DFT results

Experiment gives Rh4ErB4 (P42/nmc) a volume of 11.48 Å³/atom (diffraction).
Task: estimate the GGA-PBE result for Rh4ErB4 (No. 137).
Answer: volume 11.7 Å³ per atom